Relaxed structures from a DFT study of Mo on C's site in Si2CN4 (Aea2)

They can include metastable forms and reference structures, such as a clean host or a free molecule. Learned potentials proposed many of the starting structures, and made any amorphous part.

A periodic cell (C23MoN96Si48, charge -4), relaxed in r2SCAN:
168
Lattice="0 -13.9259 0 0 0 -14.5487 10.9346 -6.963 -7.2743" pbc="T T T"
N 10.229 -16.973 -21.069
Si 7.65 -18.082 -19.371
Si 10.373 -16.725 -19.394
Si 8.775 -9.788 -19.446
N 8.425 -8.148 -19.215
C 8.221 -6.961 -19.171
N 10.737 -15.113 -19.015
N 8.002 -5.78 -19.042
N 7.529 -10.699 -18.65
N 8.869 -17.103 -18.628
N 10.269 -10.154 -18.648
Si 8.719 -16.728 -16.954
Si 7.686 -11.059 -16.975
Si 10.427 -9.792 -16.971
Si 4.936 -9.741 -16.992
Si 5.932 -4.071 -16.956
N 5.363 -8.107 -16.768
C 10.933 -6.962 -16.761
N 8.37 -15.088 -16.704
C 8.205 -13.894 -16.744
N 8.048 -12.699 -16.73
N 10.806 -8.16 -16.734
C 5.458 -6.904 -16.749
N 5.564 -5.704 -16.672
N 7.475 -17.669 -16.223
N 10.229 -17.102 -16.198
N 6.177 -10.687 -16.233
N 3.445 -10.072 -16.241
N 8.92 -10.129 -16.204
N 4.745 -3.071 -16.224
Si 0.497 -10.962 -14.651
Si 7.638 -18.048 -14.553
Si 6.009 -11.073 -14.564
Si 3.264 -9.748 -14.574
Si 2.233 -4.11 -14.573
Si 10.407 -16.779 -14.497
Si 4.915 -16.689 -14.547
Si 8.77 -9.76 -14.512
N 10.805 -15.129 -14.275
C 5.473 -13.893 -14.312
N 5.65 -12.702 -14.328
N 2.944 -8.11 -14.267
N 8.323 -8.142 -14.314
C 2.838 -6.91 -14.331
C 8.173 -6.947 -14.334
N 7.999 -5.755 -14.332
N 2.756 -5.709 -14.322
N 5.331 -15.085 -14.209
N 6.129 -17.69 -13.804
N 8.862 -17.101 -13.805
N 2.016 -10.664 -13.814
N 7.529 -10.743 -13.81
N 4.777 -10.131 -13.804
N 10.286 -10.055 -13.757
N 0.704 -3.915 -13.795
N 3.411 -3.12 -13.776
Si 2.157 -11.1 -12.171
Si 8.695 -16.792 -12.112
Si 7.689 -11.122 -12.13
Si 4.925 -9.81 -12.12
Si 0.559 -4.163 -12.12
Si 6 -4.176 -12.13
Si 3.283 -2.806 -12.097
Si 10.443 -9.632 -12.008
N 5.532 -5.793 -11.959
N 8.19 -15.181 -11.912
C 8.105 -13.978 -11.928
C 2.712 -13.926 -11.896
N 7.995 -12.777 -11.902
N 2.507 -12.74 -11.939
C 5.421 -6.991 -11.905
N 2.931 -15.108 -11.769
N 5.265 -8.184 -11.822
C -0.001 -6.962 -11.783
N 0.196 -5.774 -11.738
N 10.787 -8.132 -11.485
N 7.512 -17.807 -11.377
N 10.227 -17.053 -11.406
N 6.142 -10.79 -11.397
N 0.663 -10.733 -11.374
N 3.403 -10.188 -11.376
N 8.896 -10.191 -11.396
N 2.063 -3.784 -11.353
N 4.797 -3.199 -11.363
C 10.933 -6.963 -10.888
Si 7.744 -18.306 -9.694
Si 5 -16.817 -9.682
Si 10.328 -16.658 -9.737
Si 0.505 -11.096 -9.697
Si 5.996 -11.147 -9.718
Si 3.247 -9.828 -9.701
Si 8.748 -9.809 -9.707
Si 2.214 -4.159 -9.68
N 10.32 -14.965 -9.529
C 5.474 -13.984 -9.475
N 5.568 -12.781 -9.495
N 0.127 -12.727 -9.459
N 2.885 -8.188 -9.456
C 2.728 -6.993 -9.47
N 8.059 -5.957 -9.485
N 5.37 -15.185 -9.398
N 8.369 -8.239 -9.417
N 2.563 -5.799 -9.43
C 8.835 -7.011 -9.335
N 8.871 -17.168 -8.953
N 7.487 -10.816 -8.967
N 10.173 -10.532 -8.971
N 4.755 -10.201 -8.959
N 6.188 -17.817 -8.95
N 2.012 -10.758 -8.93
N 0.703 -3.786 -8.924
N 3.457 -3.218 -8.949
Mo 10.933 -6.961 -8.567
Si 10.435 -9.927 -7.377
N 10.911 -8.348 -7.416
Si 8.7 -16.778 -7.299
Si 7.667 -11.14 -7.3
Si 4.923 -9.815 -7.289
Si 6.017 -4.199 -7.272
Si 3.295 -2.84 -7.279
Si 2.162 -11.127 -7.238
Si 0.526 -4.109 -7.222
N 2.934 -15.132 -7.056
C 8.094 -13.979 -7.057
C 2.759 -13.94 -7.06
N 5.28 -8.186 -7.055
N 8.178 -15.18 -7.045
N 7.987 -12.778 -6.996
N 2.609 -12.746 -7.041
C -0.001 -6.963 -7.022
C 5.459 -6.995 -7.038
N 0.128 -5.759 -7.001
N 5.602 -5.803 -6.933
N 7.522 -17.768 -6.502
N 0.647 -10.833 -6.482
N 6.155 -10.756 -6.529
N 8.916 -10.225 -6.54
N 3.403 -10.145 -6.536
N 2.07 -3.786 -6.531
N 4.804 -3.198 -6.529
Si 4.933 -16.711 -4.856
Si 3.243 -9.766 -4.855
Si 6.007 -11.077 -4.846
Si 2.237 -4.096 -4.837
N 5.4 -15.094 -4.684
Si 0.49 -11.257 -4.733
C 2.828 -6.91 -4.654
C 5.511 -13.897 -4.631
N 2.937 -8.111 -4.627
N 2.743 -5.707 -4.638
N 5.667 -12.703 -4.548
N 0.146 -12.758 -4.213
N 6.136 -17.688 -4.088
N 2.036 -10.697 -4.121
N 4.79 -10.098 -4.123
N 0.705 -3.836 -4.132
N 3.42 -3.081 -4.103
Si 0.604 -4.23 -2.463
Si 2.185 -11.079 -2.433
Si 3.188 -2.583 -2.42
C 0 -6.963 -2.277
N 0.614 -5.924 -2.254
N 2.872 -14.931 -2.211
C 2.098 -13.876 -2.061
N 2.564 -12.649 -2.143
N 0.758 -10.358 -1.696
N 2.061 -3.72 -1.678
N 0.022 -12.541 -0.138

A periodic cell (C23MoN96Si48, charge -3, atomic moments summing to 0.7 μB), relaxed in r2SCAN with forces of up to 0.39 eV/Å left:
168
Lattice="0 -13.9259 0 0 0 -14.5487 10.9346 -6.963 -7.2743" pbc="T T T"
N 10.224 -16.944 -21.081
Si 7.636 -18.101 -19.395
Si 10.379 -16.742 -19.391
Si 8.779 -9.805 -19.426
N 8.439 -8.17 -19.17
C 8.206 -6.988 -19.183
N 7.944 -5.812 -19.122
N 10.65 -15.116 -19.014
C 10.932 -13.946 -18.985
N 7.524 -10.728 -18.659
N 10.27 -10.197 -18.662
N 8.866 -17.157 -18.643
Si 8.715 -16.784 -16.972
Si 7.681 -11.12 -16.991
Si 4.946 -9.789 -16.971
Si 10.424 -9.8 -16.996
Si 5.955 -4.134 -16.966
C 8.198 -13.954 -16.763
N 8.068 -12.754 -16.767
C 5.499 -6.971 -16.752
N 8.336 -15.151 -16.705
N 5.408 -8.174 -16.733
N 10.753 -8.164 -16.74
N 5.608 -5.772 -16.716
N 7.491 -17.74 -16.222
N 10.232 -17.136 -16.224
N 6.171 -10.77 -16.232
N 8.911 -10.172 -16.232
N 3.433 -10.084 -16.24
N 4.765 -3.169 -16.222
C 2.442 -13.926 -16.079
Si 10.378 -16.766 -14.552
Si 4.899 -16.739 -14.552
Si 6.011 -11.137 -14.555
Si 0.516 -11.003 -14.551
Si 3.29 -9.758 -14.561
Si 8.749 -9.807 -14.558
Si 2.24 -4.161 -14.562
Si 7.628 -18.09 -14.546
C 2.943 -6.922 -14.369
N 2.862 -5.723 -14.406
N 5.377 -15.145 -14.258
N 10.718 -15.121 -14.31
Mo 1.256 -13.976 -14.279
C 5.508 -13.951 -14.305
C 10.928 -13.933 -14.325
N 5.711 -12.763 -14.289
N 0.104 -12.581 -14.271
N 8.381 -8.177 -14.307
N 3.075 -8.112 -14.273
C 8.192 -6.986 -14.324
N 8.005 -5.797 -14.282
N 0.244 -1.513 -14.263
N 6.117 -17.738 -13.8
N 8.864 -17.137 -13.803
N 7.529 -10.76 -13.801
N 2.022 -10.582 -13.796
N 4.798 -10.179 -13.803
N 10.259 -10.155 -13.799
N 0.679 -4.118 -13.802
N 3.394 -3.141 -13.802
C 2.454 -13.909 -12.461
Si 2.212 -11.157 -12.164
Si 8.702 -16.77 -12.128
Si 7.67 -11.113 -12.12
Si 4.925 -9.794 -12.132
Si 10.412 -9.787 -12.121
Si 0.584 -4.225 -12.096
Si 5.94 -4.131 -12.117
Si 3.212 -2.657 -12.135
N 8.306 -15.137 -11.913
N 2.877 -15.01 -11.853
C 8.176 -13.939 -11.902
N 2.639 -12.721 -11.89
N 5.365 -8.167 -11.899
N 10.768 -8.157 -11.87
C 5.457 -6.964 -11.897
C 10.932 -6.961 -11.892
N 8.054 -12.739 -11.837
N 5.563 -5.763 -11.834
N 0.266 -5.812 -11.588
N 7.484 -17.735 -11.38
N 10.221 -17.101 -11.381
N 6.155 -10.752 -11.376
N 0.684 -10.718 -11.383
N 8.895 -10.151 -11.376
N 3.41 -10.103 -11.388
N 2.072 -3.769 -11.373
N 4.755 -3.132 -11.383
Si 7.632 -18.104 -9.701
Si 4.92 -16.707 -9.717
Si 10.362 -16.738 -9.7
Si 0.541 -11.113 -9.728
Si 5.983 -11.098 -9.701
Si 3.254 -9.768 -9.724
Si 8.761 -9.818 -9.684
Si 2.228 -4.115 -9.71
N 10.506 -15.073 -9.464
C 10.897 -13.932 -9.509
C 8.204 -6.998 -9.458
C 2.763 -6.933 -9.45
N 7.933 -5.823 -9.454
C 0.017 -0.011 -9.494
N 5.343 -15.106 -9.388
C 5.465 -13.909 -9.444
N 0.185 -12.745 -9.436
N 5.627 -12.716 -9.406
N 8.448 -8.178 -9.423
N 2.904 -8.132 -9.432
N 2.63 -5.736 -9.397
N 6.124 -17.707 -8.954
N 7.495 -10.734 -8.951
N 4.765 -10.129 -8.95
N 8.861 -17.168 -8.947
N 2.029 -10.705 -8.943
N 10.232 -10.282 -8.947
N 0.708 -3.781 -8.943
N 3.423 -3.145 -8.936
Si 8.698 -16.748 -7.282
Si 2.19 -11.079 -7.274
Si 7.668 -11.106 -7.28
Si 10.494 -9.94 -7.261
Si 4.921 -9.772 -7.275
Si 0.557 -4.145 -7.271
Si 5.977 -4.127 -7.275
Si 3.268 -2.792 -7.268
N 8.173 -15.145 -7.102
C 8.094 -13.944 -7.091
N 2.887 -15.095 -6.993
C 2.725 -13.901 -7.038
N 2.562 -12.708 -7.021
N 7.995 -12.743 -7.027
N 5.286 -8.142 -7.016
C 5.434 -6.946 -7.042
N 0.199 -5.782 -7.01
N 5.576 -5.751 -7.009
N 7.5 -17.74 -6.521
N 0.68 -10.728 -6.51
N 6.156 -10.719 -6.53
N 8.922 -10.199 -6.536
N 3.411 -10.124 -6.513
N 2.059 -3.767 -6.514
N 4.774 -3.158 -6.509
Si 6.003 -11.085 -4.854
Si 4.922 -16.713 -4.826
Si 0.536 -11.096 -4.825
Si 3.25 -9.782 -4.822
Si 2.238 -4.1 -4.827
N 5.389 -15.104 -4.626
C 5.495 -13.905 -4.624
N 0.135 -12.728 -4.609
N 5.642 -12.709 -4.595
N 2.892 -8.136 -4.582
C 2.764 -6.936 -4.613
N 2.641 -5.735 -4.598
N 6.127 -17.714 -4.096
N 2.04 -10.745 -4.076
N 4.787 -10.122 -4.106
N 0.699 -3.785 -4.111
N 3.409 -3.098 -4.073
Si 2.213 -11.17 -2.361
Si 0.579 -4.165 -2.434
Si 3.232 -2.64 -2.366
N 0.332 -5.822 -2.233
N 2.988 -14.988 -2.091
N 2.6 -12.711 -2.034
N 0.701 -10.601 -1.68
N 2.05 -3.758 -1.677

A periodic cell (C23MoN96Si48, charge -1, atomic moments summing to 0.7 μB), relaxed in r2SCAN with forces of up to 0.12 eV/Å left:
168
Lattice="0 -13.9259 0 0 0 -14.5487 10.9346 -6.963 -7.2743" pbc="T T T"
N 10.223 -16.945 -21.096
Mo 10.427 -7.063 -20.493
C 8.546 -6.804 -19.619
Si 7.616 -18.228 -19.407
Si 10.333 -16.733 -19.394
Si 8.795 -9.732 -19.418
N 8.873 -8.053 -19.256
C 10.922 -13.951 -19.093
N 7.712 -5.965 -19.113
N 10.56 -15.099 -19.005
N 8.859 -17.243 -18.655
N 7.498 -10.615 -18.647
N 10.256 -10.261 -18.633
Si 8.691 -16.791 -17.003
Si 7.676 -11.091 -17.003
Si 4.945 -9.761 -16.991
Si 10.419 -9.819 -16.985
Si 5.959 -4.146 -16.979
N 8.306 -15.146 -16.785
C 8.178 -13.945 -16.828
N 8.049 -12.742 -16.824
N 5.366 -8.146 -16.761
N 10.824 -8.19 -16.721
C 5.449 -6.943 -16.748
N 5.51 -5.742 -16.653
N 7.477 -17.731 -16.217
N 10.207 -17.142 -16.227
N 6.157 -10.746 -16.24
N 8.908 -10.168 -16.22
N 3.426 -10.09 -16.232
N 4.768 -3.138 -16.23
Si 10.374 -16.774 -14.555
Si 4.934 -16.707 -14.558
Si 6.001 -11.085 -14.563
Si 8.748 -9.8 -14.552
Si 3.304 -9.701 -14.56
Si 2.219 -4.09 -14.555
Si 7.635 -18.091 -14.546
Si 0.533 -11.019 -14.476
N 5.37 -15.098 -14.288
N 10.741 -15.141 -14.312
C 5.483 -13.899 -14.318
N 5.606 -12.701 -14.283
N 8.388 -8.171 -14.287
N 3.014 -8.062 -14.318
C 8.188 -6.983 -14.31
C 2.861 -6.868 -14.338
N 7.991 -5.793 -14.267
N 2.735 -5.673 -14.296
N 0.204 -12.532 -13.857
N 6.126 -17.706 -13.801
N 8.865 -17.131 -13.796
N 7.521 -10.765 -13.811
N 2.066 -10.593 -13.791
N 10.26 -10.17 -13.803
N 4.806 -10.1 -13.804
N 0.686 -3.86 -13.813
N 3.405 -3.072 -13.807
Si 8.72 -16.786 -12.116
Si 7.651 -11.136 -12.138
Si 2.2 -11.026 -12.139
Si 4.942 -9.755 -12.123
Si 10.405 -9.828 -12.122
Si 0.57 -4.19 -12.13
Si 5.968 -4.13 -12.126
Si 3.267 -2.74 -12.124
C 8.175 -13.964 -11.893
C 2.783 -13.837 -11.875
N 7.979 -12.774 -11.88
N 2.643 -12.64 -11.857
C 5.454 -6.942 -11.878
N 8.37 -15.153 -11.847
N 2.935 -15.034 -11.822
N 10.769 -8.202 -11.844
N 5.359 -8.144 -11.842
N 0.355 -5.841 -11.838
N 5.55 -5.742 -11.85
N 7.494 -17.745 -11.378
N 10.227 -17.166 -11.365
N 6.142 -10.751 -11.385
N 0.69 -10.668 -11.38
N 8.884 -10.199 -11.394
N 3.423 -10.076 -11.368
N 2.065 -3.73 -11.381
N 4.785 -3.123 -11.38
Si 7.646 -18.134 -9.702
Si 10.382 -16.811 -9.683
Si 4.946 -16.732 -9.696
Si 0.513 -11.103 -9.729
Si 5.958 -11.101 -9.709
Si 8.725 -9.86 -9.713
Si 3.241 -9.754 -9.691
Si 2.224 -4.121 -9.713
N 0.162 -12.755 -9.552
C 5.441 -13.918 -9.463
N 5.532 -12.717 -9.464
N 8.392 -8.221 -9.473
C 8.195 -7.032 -9.49
C 2.747 -6.939 -9.461
N 7.985 -5.843 -9.466
N 2.646 -5.739 -9.475
C 0.019 -0.029 -9.521
N 10.726 -15.179 -9.429
N 5.346 -15.119 -9.399
N 2.85 -8.139 -9.384
N 6.138 -17.733 -8.961
N 8.87 -17.18 -8.951
N 7.471 -10.778 -8.959
N 2.022 -10.744 -8.957
N 10.197 -10.339 -8.976
N 3.424 -3.145 -8.954
N 4.756 -10.12 -8.947
N 0.707 -3.81 -8.948
Si 8.677 -16.778 -7.282
Si 7.628 -11.153 -7.279
Si 2.18 -11.103 -7.282
Si 10.363 -9.896 -7.314
Si 4.912 -9.777 -7.266
Si 0.551 -4.168 -7.276
Si 5.978 -4.16 -7.282
Si 3.272 -2.809 -7.275
N 10.684 -8.269 -7.204
N 8.13 -15.192 -7.088
C 8.041 -13.992 -7.095
N 7.926 -12.795 -7.051
N 5.493 -5.763 -7.063
N 2.873 -15.117 -7.003
C 2.718 -13.923 -7.043
N 2.559 -12.728 -7.024
N 5.295 -8.162 -6.967
C 0.001 -6.989 -7.048
C 5.403 -6.962 -7.038
N 0.197 -5.8 -7
N 7.501 -17.795 -6.536
N 0.664 -10.768 -6.521
N 6.12 -10.762 -6.536
N 8.869 -10.263 -6.518
N 3.39 -10.135 -6.525
N 2.062 -3.792 -6.534
N 4.79 -3.149 -6.531
Si 4.942 -16.718 -4.852
Si 2.226 -4.144 -4.859
Si 0.527 -11.143 -4.843
Si 6.011 -11.069 -4.85
Si 3.24 -9.786 -4.845
N 5.285 -15.082 -4.594
C 5.501 -13.895 -4.599
N 0.194 -12.781 -4.602
N 2.854 -8.16 -4.584
C 2.755 -6.959 -4.618
N 2.656 -5.757 -4.595
C 0.012 -0.047 -4.612
N 5.721 -12.71 -4.544
N 6.13 -17.702 -4.099
N 2.031 -10.757 -4.083
N 4.758 -10.144 -4.108
N 0.697 -3.835 -4.118
N 3.411 -3.137 -4.115
Si 2.203 -11.092 -2.394
Si 0.558 -4.213 -2.444
Si 3.255 -2.787 -2.437
N 2.894 -15.091 -2.166
C 2.754 -13.895 -2.173
C 0.061 -7.042 -2.209
N 0.35 -5.872 -2.209
N 2.641 -12.696 -2.13
N 2.042 -3.753 -1.686
N 0.683 -10.774 -1.642

A periodic cell (C23MoN96Si48, charge +1, atomic moments summing to 0.8 μB), relaxed in r2SCAN with forces of up to 0.14 eV/Å left:
168
Lattice="0 -13.9259 0 0 0 -14.5487 10.9346 -6.963 -7.2743" pbc="T T T"
N 10.746 -19.706 -21.693
N 10.252 -17.088 -21.077
N 8.699 -8.005 -19.809
Si 8.831 -9.774 -19.501
Si 7.627 -18.051 -19.362
Si 10.397 -16.765 -19.403
C 8.264 -6.921 -19.369
N 10.734 -15.144 -19.111
N 7.911 -5.826 -19.054
C 10.919 -13.964 -18.994
N 7.53 -10.506 -18.656
N 10.304 -10.136 -18.688
N 6.137 -17.652 -18.627
N 8.884 -17.136 -18.643
Si 8.726 -16.675 -16.982
Si 7.711 -10.994 -16.997
Si 4.927 -9.748 -16.962
Si 10.448 -9.738 -17.002
N 8.1 -12.634 -16.859
Si 5.991 -4.093 -16.946
C 10.928 -20.826 -16.758
N 8.354 -15.035 -16.797
C 8.226 -13.834 -16.846
N 10.787 -8.094 -16.848
N 5.235 -8.107 -16.688
C 5.446 -6.919 -16.724
N 5.664 -5.733 -16.711
N 7.51 -17.632 -16.219
N 10.244 -17.02 -16.23
N 6.194 -10.677 -16.232
N 3.425 -10.182 -16.229
N 8.936 -10.061 -16.227
N 4.77 -3.138 -16.205
Si 10.401 -16.653 -14.552
Si 0.484 -11.169 -14.566
Si 6.047 -11.081 -14.559
Si 2.307 -4.305 -14.554
Si 7.681 -17.987 -14.544
Si 4.911 -16.708 -14.529
Si 3.23 -9.885 -14.546
Si 8.766 -9.692 -14.549
N 2.902 -5.878 -14.393
N 0.238 -1.62 -14.411
N 10.789 -15.033 -14.295
C 5.492 -13.903 -14.313
N 5.776 -12.731 -14.334
N 8.389 -8.066 -14.31
C 2.833 -7.083 -14.34
C 8.236 -6.871 -14.319
N 8.087 -5.676 -14.27
N 5.216 -15.075 -14.234
N 2.777 -8.283 -14.23
N 6.157 -17.66 -13.806
N 8.883 -16.997 -13.799
N 2.025 -10.898 -13.811
N 7.545 -10.656 -13.793
N 4.768 -10.186 -13.813
N 10.272 -10.044 -13.777
N 0.752 -4.206 -13.768
N 3.412 -3.224 -13.784
Si 4.919 -9.778 -12.15
Si 8.723 -16.665 -12.117
Si 2.186 -11.168 -12.113
Si 7.707 -11.014 -12.112
Si 10.447 -9.71 -12.096
Si 0.579 -4.275 -12.051
Si 6.001 -4.125 -12.144
Si 3.263 -2.852 -12.113
C 8.25 -13.833 -11.859
N 5.269 -8.138 -11.916
C 5.457 -6.947 -11.933
N 5.651 -5.757 -11.888
N 2.849 -15.169 -11.836
N 8.348 -15.037 -11.824
C 2.7 -13.974 -11.843
N 2.543 -12.78 -11.774
N 8.159 -12.626 -11.829
N 10.884 -8.112 -11.78
N 0.157 -5.819 -11.527
N 7.516 -17.68 -11.383
N 10.236 -17.059 -11.373
N 0.672 -10.768 -11.374
N 6.169 -10.702 -11.393
N 3.409 -10.165 -11.4
N 4.791 -3.172 -11.372
N 8.897 -9.983 -11.338
N 2.084 -3.849 -11.344
Si 7.634 -18.099 -9.732
Si 10.387 -16.809 -9.682
Si 4.957 -16.72 -9.704
Si 0.515 -11.061 -9.683
Si 6.001 -11.072 -9.729
Si 3.259 -9.764 -9.73
Si 2.238 -4.133 -9.653
Si 8.823 -9.805 -9.629
N 7.908 -5.901 -9.611
C 5.524 -13.906 -9.488
N 5.687 -12.711 -9.471
N 2.908 -8.127 -9.508
N 5.373 -15.102 -9.446
C 8.302 -6.998 -9.365
C 2.757 -6.934 -9.434
N 10.619 -15.185 -9.301
N 0.115 -12.671 -9.35
N 2.614 -5.742 -9.298
N 2.036 -10.698 -8.954
N 7.499 -10.663 -8.953
N 10.269 -10.439 -8.958
N 4.771 -10.133 -8.97
N 8.78 -8.094 -8.983
N 6.152 -17.73 -8.943
N 8.899 -17.277 -8.926
N 0.716 -3.719 -8.94
N 3.447 -3.125 -8.944
Si 8.722 -16.817 -7.272
Si 7.651 -11.169 -7.311
Si 2.193 -11.048 -7.279
Si 10.54 -10.188 -7.29
Si 4.942 -9.771 -7.298
Si 0.544 -4.063 -7.261
Si 5.973 -4.137 -7.257
Si 3.291 -2.748 -7.275
N 7.952 -12.818 -7.17
N 8.245 -15.209 -7.073
C 8.108 -14.014 -7.143
N 5.365 -8.151 -7.053
Mo 9.958 -7.346 -7.111
N 2.927 -15.051 -7.014
C 2.737 -13.862 -7.036
N 2.547 -12.673 -6.997
C 0.002 -6.874 -7.033
C 5.444 -6.949 -7.05
N 0.148 -5.678 -6.982
N 5.55 -5.749 -6.987
N 8.973 -10.335 -6.564
N 7.519 -17.806 -6.507
N 0.682 -10.668 -6.535
N 6.176 -10.722 -6.535
N 3.433 -10.101 -6.534
N 2.07 -3.713 -6.533
N 4.804 -3.113 -6.511
Si 0.525 -11.046 -4.868
Si 3.267 -9.738 -4.859
Si 2.241 -4.1 -4.872
Si 4.933 -16.659 -4.83
Si 6.032 -11.018 -4.845
N 5.295 -15.024 -4.573
C 0.051 -13.873 -4.591
C 5.55 -13.845 -4.583
N 0.148 -12.673 -4.606
N 2.899 -8.11 -4.611
C 2.775 -6.911 -4.643
N 2.663 -5.712 -4.621
N 5.822 -12.668 -4.536
N 2.042 -10.702 -4.118
N 4.78 -10.099 -4.101
N 0.71 -3.789 -4.125
N 3.422 -3.115 -4.091
Si 2.208 -11.126 -2.457
Si 0.618 -4.287 -2.489
Si 3.246 -2.815 -2.4
N 2.583 -12.753 -2.253
N 0.403 -5.944 -2.326
C 2.697 -13.95 -2.198
C 0.041 -7.084 -2.204
N 2.812 -15.145 -2.093
N 0.698 -10.789 -1.689
N 2.079 -3.865 -1.668

A periodic cell (C11MoN48Si24, charge +2), relaxed in r2SCAN with forces of up to 0.34 eV/Å left:
84
Lattice="10.9346 0 0 5.4673 -6.963 -7.2743 5.4673 6.963 -7.2743" pbc="T T T"
C 16.402 -0.004 -14.282
Mo 10.939 -0.011 -12.95
N 19.994 -0.875 -12.165
N 12.817 0.857 -12.161
C 13.516 -0.178 -11.981
C 19.295 0.161 -11.985
N 14.045 -1.224 -11.819
N 18.763 1.205 -11.824
Si 13.171 -4.187 -9.704
Si 7.71 -4.095 -9.749
Si 10.454 -2.843 -9.711
Si 15.891 -2.839 -9.734
Si 11.422 2.83 -9.701
Si 16.919 2.824 -9.734
Si 14.168 4.086 -9.747
Si 8.703 4.177 -9.706
N 16.307 -1.211 -9.55
C 16.407 -0.007 -9.56
N 10.899 -1.211 -9.537
C 10.944 -0.005 -9.488
N 10.991 1.202 -9.469
N 16.506 1.197 -9.541
N 11.644 -3.831 -8.964
N 17.107 -3.812 -8.975
N 14.373 -3.173 -8.974
N 8.916 -3.142 -8.974
N 12.96 3.138 -8.973
N 7.502 3.164 -8.975
N 10.23 3.824 -8.965
N 15.704 3.797 -8.976
Si 11.466 -4.158 -7.285
Si 5.944 -4.067 -7.301
Si 8.717 -2.845 -7.292
Si 14.177 -2.752 -7.315
Si 7.698 2.739 -7.317
Si 13.157 2.834 -7.294
Si 15.932 4.049 -7.302
Si 10.408 4.148 -7.285
N 13.705 -1.152 -7.086
C 8.192 -0.067 -7.053
C 13.681 0.053 -7.052
N 8.168 1.138 -7.094
N 11.094 -5.772 -6.962
N 8.216 -1.271 -6.957
N 13.656 1.258 -6.964
N 10.774 5.764 -6.966
N 5.34 -5.63 -6.739
N 5.606 5.613 -6.745
N 7.499 -3.886 -6.577
N 10.239 -3.173 -6.556
N 15.715 -3.03 -6.562
N 6.16 3.01 -6.562
N 11.637 3.165 -6.556
N 14.377 3.871 -6.579
N 12.991 -3.77 -6.548
N 8.883 3.757 -6.548
Si 7.564 -4.239 -4.906
Si 13.074 -4.039 -4.868
Si 4.908 -2.781 -4.856
Si 10.329 -2.809 -4.881
Si 6.032 2.758 -4.857
Si 11.545 2.797 -4.882
Si 8.8 4.022 -4.868
Si 14.311 4.221 -4.909
N 10.514 -1.142 -4.608
C 10.939 -0.006 -4.63
N 11.364 1.13 -4.606
N 5.262 -1.195 -4.472
C 5.475 -0.012 -4.512
N 5.688 1.171 -4.468
N 6.097 -3.818 -4.126
N 11.594 -3.69 -4.115
N 8.859 -3.41 -4.128
N 3.405 -3.19 -4.111
N 7.533 3.174 -4.11
N 13.012 3.4 -4.129
N 10.279 3.673 -4.114
N 4.838 3.788 -4.131
N 8.283 -1.248 -2.354
N 2.665 1.24 -2.362
C 2.741 0.036 -2.299
C 8.203 -0.045 -2.294
N 2.818 -1.166 -2.19
N 8.122 1.158 -2.186
